How well do first-principles methods describe CePd2Zn3 (P6/mmm)?

Lattice constant a. Calculations give 5.232 Å with PBEsol. In the lab it is 5.384 Å (X-ray diffraction).

Lattice constant c. Calculations give 4.309 Å with PBEsol. Measurements give 4.277 Å (X-ray diffraction).